Simulation summary

1. Nb2Sn (space group No. 65): HSE electronic DOS in a window of about ±0.2 eV centered on the Fermi energy 0.411 states/eV per atom, Hill shear modulus 63.38 GPa, polycrystalline Young's modulus (Hill) 168.7 GPa, Poisson's ratio from the Hill-averaged bulk and shear moduli 0.331, longitudinal sound velocity vl (polycrystalline) 5.292 km s⁻¹, transverse elastic wave velocity in the polycrystal 2.659 km s⁻¹
2. SnSi3 (space group P3m1): GGA-PBEsol average volume per atom 23.2 A^3/atom
3. GeSi7 (space group No. 215), uniaxial strain ε = -1.2% along [111]: HSE computed minimum vertical band gap 0.875 eV
4. InGaO3 II: GGA-PBEsol unit-cell parameter a 3.329 angstrom, lattice constant c 12.06 angstrom, ρ 6.672 g/cm3, mean nearest-neighbour distance 1.992 angstrom; vs experiment: a = 3.31, c = 12.039 Å (database record of J. Inorg. Nucl. Chem. 30)
5. GeSnS2 (space group C2/m): PET-OMat-S (machine-learned potential) enthalpy of formation -0.31 eV/atom
6. CoCu (space group Pm-3m): r2SCAN+SOC electronic DOS in a window of about ±0.2 eV centered on the Fermi energy 0.898 states/eV per atom, maximum spin magnetic moment on a single atom 1.808 μB, maximum absolute m_orb over all atomic sites 0.104 μB
7. Sc3Os2Au (space group No. 123): PET-OMAD-S (machine-learned potential) highest zone-center phonon frequency of the computed cell 316.0 1/cm
8. InGaSe2 (space group P21/m): r²SCAN ρ 4.547 g/cm3, mean nearest-neighbour distance 2.498 angstrom, unit-cell parameter a 7.007 angstrom, b lattice parameter 3.864 angstrom, lattice constant c 9.649 angstrom, lattice angle β of the conventional cell 106.8 degrees
9. LuWN3 (space group No. 161): LDA average high-frequency dielectric constant 12.42, static refractive index n(0) averaged over directions 3.524
10. NbTe2Br2 (space group No. 2), biaxial ε∥ = +4.5%, (001) plane: PET-OMat-S+D3(BJ) (machine-learned potential) total energy per atom referenced to zero strain 28.99 meV per atom, average in-plane normal stress (+ tensile, − compressive) 3.388 GPa
11. sudovikovite (platinum diselenide), ε = +1.5% along [11-20], all other strain components zero: LAK electronic DOS in a window of about ±0.2 eV centered on the Fermi energy 0.082 states/eV per atom
12. CsK2Br3 (space group No. 71), under 2 GPa pressure: LAK average volume per atom 36.3 A^3/atom
13. Mg2Zr2Hg (space group No. 139): rev-vdW-DF2 average volume per atom 21.6 A^3/atom
14. NaLi3Cl2I2 (space group No. 5): r2SCAN+D3(BJ) (remark: doubtful: it includes the strain energy of another functional's geometry) enthalpy of formation -1.82 eV/atom
15. B2 ruthenium aluminide (space group No. 221), +1.5% biaxial strain parallel to (110), zero out-of-plane strain: PET-MAD-S 1.6 (machine-learned potential) (remark: without LO-TO splitting) highest Γ-point phonon frequency 310 1/cm
16. Zr3MnO (space group Pm-3m), -3% uniaxial strain along [110], other dimensions held: r²SCAN min. optical phonon freq. at Γ (imag. as negative) 144.4 1/cm
17. Sr3SSe2 (space group No. 71): HSE computed minimum vertical band gap 3.646 eV
18. Ga2AlAsSe2S (space group No. 8): r²SCAN me* 0.15 mₑ
19. SrCaS2 (space group No. 166): vdW-DF-cx average volume per atom 24.9 A^3/atom
20. SrZrSi2O7 (space group No. 5): GGA-PBEsol static relative permittivity 12.4
21. NbWMoS6 (space group No. 8): optB88-vdW electronic DOS in a window of about ±0.4 eV centered on the Fermi energy 0.330 states/eV per atom
22. Sc2BiAsO6 (space group R3m): MACE-MPA-0 (machine-learned potential) enthalpy of formation -2.51 eV/atom
23. In2GaP3 (space group R3): WC (remark: doubtful: it includes the strain energy of another functional's geometry) enthalpy of formation -0.25 eV/atom
24. InGa2B2As5 (space group R3m): PET-OMAD-S (machine-learned potential) C44 39.85 GPa, Poisson's ratio from the Hill-averaged bulk and shear moduli 0.270, calculated Vickers hardness (empirical relation) 6.244 GPa, longitudinal sound velocity vl (polycrystalline) 4.915 km s⁻¹, transverse elastic wave velocity in the polycrystal 2.759 km s⁻¹, ΘD (elastic) 337.4 K
25. CuPSe (space group No. 62), cell parameters taken from CuPS: GGA-PBEsol electronic DOS in a window of about ±0.4 eV centered on the Fermi energy 0.196 states/eV per atom
26. CdHgO2 (space group I-42d): MACE-MPA-0 (machine-learned potential) enthalpy of formation -0.72 eV/atom
27. Nb2Ru (space group No. 164), under 4 GPa pressure: PET-OMAD-S (machine-learned potential) (remark: without LO-TO splitting) highest Γ-point phonon frequency 242 1/cm
28. NbNi3Si4 (space group No. 146): GGA-PBEsol C33 285.8 GPa, C44 59.75 GPa, Poisson's ratio from the Hill-averaged bulk and shear moduli 0.345, longitudinal sound velocity vl (polycrystalline) 6.362 km s⁻¹, transverse elastic wave velocity in the polycrystal 3.095 km s⁻¹, ΘD (elastic) 446.2 K
29. Rb2SrO2 (space group No. 164): r²SCAN computed band gap 0.59 eV
30. In2SSeTe (space group No. 8): GGA-PBEsol B0 22 GPa
31. AlB4N5 (space group No. 119): r²SCAN min. optical phonon freq. at Γ (imag. as negative) 258.0 1/cm, mean κ_lat (T = 300 K) 242.4 W/(m·K), lattice contribution to the thermal conductivity normal to the c axis at 300 K 296.9 W/(m·K), orientation-averaged phonon thermal conductivity at 300 K for isotopically pure material 284.2 W/(m·K)
32. baddeleyite-type titanium dioxide, +3% biaxial strain parallel to (001), zero out-of-plane strain: WC computed band gap 2.36 eV; vs experiment: TiO2 (TiO2(B)): band gap 3.0 eV (n-type)